{"formula": "olivine-type NaTmGeO4", "xc": "r²SCAN", "density [g/cm³]": 5.83, "energy above competing phases [meV/atom]": -33}
{"formula": "wurtzite ZnTe", "sg": "P63mc", "xc": "HSE06", "formation energy [eV/atom]": -0.6, "observed": "ZnTe (F-43m): formation enthalpy = -28.5 kcal/mol, or -0.618 eV/atom (298 K)"}
{"formula": "Co2VSi", "sg": "Fm-3m", "xc": "r²SCAN+DMFT at 600 K with a fixed double counting", "remark": "with mostly assumed scattering", "paramagnet's electronic thermal conductivity at 600 K by DMFT [W/(m K)]": 15.5}
{"formula": "tetragonal Ce3GeO8", "sg": "No. 121", "xc": "HSE06", "theoretical least direct gap [eV]": 3.41}
{"formula": "orthorhombic LaTeCl", "sg": "No. 62", "xc": "HSE06, with r²SCAN's spin-orbit correction", "theoretical band gap in the photodiode [eV]": 1.24}
{"formula": "tetragonal TiWN2(210) slab", "sg": "No. 123", "xc": "r²SCAN", "remark": "perhaps lowered by a distortion", "surface energy [J/m2]": 1.2}
{"formula": "orthorhombic AgTe5", "sg": "No. 63", "xc": "r²SCAN+rVV10", "formation energy [eV/atom]": 0.0}
{"formula": "rhombohedral TmBiO3", "sg": "No. 161", "xc": "DD-r²SCANH", "remark": "4f levels left out", "theoretical band gap [eV]": 4.9}
{"formula": "La2HgS4", "sg": "C2/m", "xc": "r²SCAN", "lattice thermal conductivity along a at 300 K by the Boltzmann equation in r2SCAN [W/(m K)]": 2.85, "lattice thermal conductivity along b at 300 K by the Boltzmann equation in r2SCAN [W/(m K)]": 3.04, "lattice thermal conductivity along c at 300 K by the Boltzmann equation in r2SCAN [W/(m K)]": 2.92, "free path beyond which half of the heat is carried at 300 K by the Boltzmann equation in r2SCAN [nm]": 73.9, "mean lattice thermal conductivity with one isotope of each element at 300 K by the Boltzmann equation in r2SCAN [W/(m K)]": 2.73, "share of the heat-carrying phonons' scattering that is by four-phonon collisions at 300 K by the Boltzmann equation in r2SCAN [%]": 8.9}
{"formula": "orthorhombic La3Mn4Sn4", "sg": "No. 71", "case": "u: 6.0, double counting: following, bands: r2scan, kelvin: 600", "xc": "r²SCAN+DMFT at 600 K with U = 6 eV", "resistivity's change with a tenth of the assumed scattering rate [%]": 17, "paramagnet's power factor at 600 K by DMFT [μW/(cm K²)]": 0.1, "paramagnet's electronic thermal conductivity at 600 K by DMFT [W/(m K)]": 6.4}
{"formula": "tetragonal K2HgO2", "sg": "No. 139", "xc": "HSE06", "theoretical least direct gap [eV]": 3.76, "theoretical band gap with spin-orbit coupling [eV]": 3.43, "density [g/cm³]": 4.73, "energy above competing phases [meV/atom]": -212}
{"formula": "AgV2O6", "sg": "P-1", "case": "(012) surface", "xc": "r²SCAN", "surface energy [J/m2]": 0.6}
{"formula": "triclinic BiTiO4", "sg": "No. 2", "xc": "r²SCAN", "volume [Å³/atom]": 12}
{"formula": "GeSbTe3", "sg": "R3m", "xc": "optB86b-vdW", "density [g/cm³]": 6.42, "energy above competing phases [meV/atom]": 27, "states at Fermi level [per eV per atom]": 0.59}
{"formula": "tetragonal In2SbP", "sg": "No. 122", "xc": "HSE06", "theoretical band gap [eV]": 0.7}
{"formula": "monoclinic La2O(CN2)2(100) slab", "sg": "No. 15", "xc": "r²SCAN", "surface energy [J/m2]": 0.5}
{"formula": "tetragonal BeGeP2", "sg": "No. 122", "xc": "derived from AMSET without the carriers' screening of phonons (r²SCAN's bands fitted to HSE06's, with spin-orbit coupling), and from the phonons' Boltzmann equation (r²SCAN+rVV10)", "peak figure of merit with electrons at 900 K for the lattice scaled from 300 K": 0.229}
{"formula": "Ti3OsB4", "sg": "Amm2", "xc": "r²SCAN", "remark": "the magnetic order is undecided", "largest atomic moment [μB]": 0.22, "magnetisation [T]": 0.03, "size of the spin polarisation at Fermi level [%]": 30, "lead of parallel spins over the best other order [meV per magnetic atom]": 0.0}
{"formula": "orthorhombic Mg2InSbN4", "sg": "No. 31", "xc": "HSE06", "lattice thermal conductivity along a at 300 K by the Boltzmann equation in HSE06 [W/(m K)]": 62.60, "lattice thermal conductivity along b at 300 K by the Boltzmann equation in HSE06 [W/(m K)]": 39.13, "lattice thermal conductivity along c at 300 K by the Boltzmann equation in HSE06 [W/(m K)]": 49.85, "free path beyond which half of the heat is carried at 300 K by the Boltzmann equation in HSE06 [nm]": 301.7, "mean lattice thermal conductivity with one isotope of each element at 300 K by the Boltzmann equation in HSE06 [W/(m K)]": 51.85, "share of the heat-carrying phonons' scattering that is by four-phonon collisions at 300 K by the Boltzmann equation in HSE06 [%]": 3.1}
{"formula": "hexagonal HfNbInC", "sg": "No. 187", "case": "spin-orbit: if heavy", "xc": "the bands' velocities (r²SCAN, with PBEsol's spin-orbit correction)", "plasma energy in r2SCAN, with any correction for spin-orbit coupling [eV]": 3.10}
{"formula": "tetragonal Zr4Al5(301) slab", "sg": "No. 139", "xc": "r²SCAN", "work function [eV]": 4.3}
{"formula": "AgCd2AlSe4", "sg": "I-42m", "case": "(101) surface", "xc": "r²SCAN+rVV10", "ionization potential [eV]": 5.8}
{"formula": "tetragonal AgCuAl2Te4", "sg": "No. 82", "xc": "r²SCAN+rVV10", "formation energy [eV/atom]": -0.4}
{"formula": "Cd3BeTe4", "sg": "P-43m", "xc": "DD-r²SCANH with spin-orbit coupling", "excess of the least direct gap over the band gap by DD-r2SCANH [eV]": 0.00}
{"formula": "tetragonal YVO4", "sg": "No. 141", "xc": "r²SCAN", "static dielectric constant": 11, "observed": "static permittivity = 11.03 (polycrystal, microwave TE01δ resonator)"}
{"formula": "tetragonal Cs2V5O13", "sg": "No. 107", "xc": "HSE06", "theoretical band gap [eV]": 2.5}
{"formula": "monoclinic CaGa2O4", "sg": "No. 11", "xc": "HSE06", "theoretical least direct gap [eV]": 5.18, "theoretical band gap with spin-orbit coupling [eV]": 5.18}
{"formula": "mu-W6Fe7", "xc": "r²SCAN, from the optical spectrum", "plasma energy of the free electrons [eV]": 1.97}
{"formula": "monoclinic MgZn3O4(11-1) slab", "sg": "No. 8", "xc": "r²SCAN+rVV10", "surface energy [J/m2]": 1.4}
{"formula": "ZrNb3N4", "sg": "Pm-3m", "xc": "r²SCAN", "formation energy [eV/atom]": -1.3}
{"formula": "Zn2SiSe4", "sg": "I-42m", "case": "temperature: 300, grain: 20", "xc": "r²SCAN+rVV10", "lattice thermal conductivity in its best direction at 300 K by the Boltzmann equation in r2SCAN [W/(m K)]": 10.01, "mean lattice thermal conductivity with one isotope of each element at 300 K by the Boltzmann equation in r2SCAN [W/(m K)]": 7.93, "share of the heat-carrying phonons' scattering that is by four-phonon collisions at 300 K by the Boltzmann equation in r2SCAN [%]": 9.0, "free path beyond which half of the heat is carried at 300 K by the Boltzmann equation in r2SCAN [nm]": 90.0, "lattice thermal conductivity along a at 300 K by the Boltzmann equation in r2SCAN [W/(m K)]": 6.53, "lattice thermal conductivity along b at 300 K by the Boltzmann equation in r2SCAN [W/(m K)]": 6.53}
{"formula": "delafossite YCuO2", "sg": "R-3m", "xc": "an optimally tuned hybrid with spin-orbit coupling", "theoretical band gap [eV]": 4.6, "observed": "YCuO2 (phase not stated): optical gap = 3.5 eV"}